Calculated properties

SiH (No. 164), -2% biaxial strain in the (0001) plane; r2SCAN+D3(BJ); volume: 16 Å³/atom [lab value: unstrained SiH (P-3m1): volume 17.15 Å³/atom (diffraction)]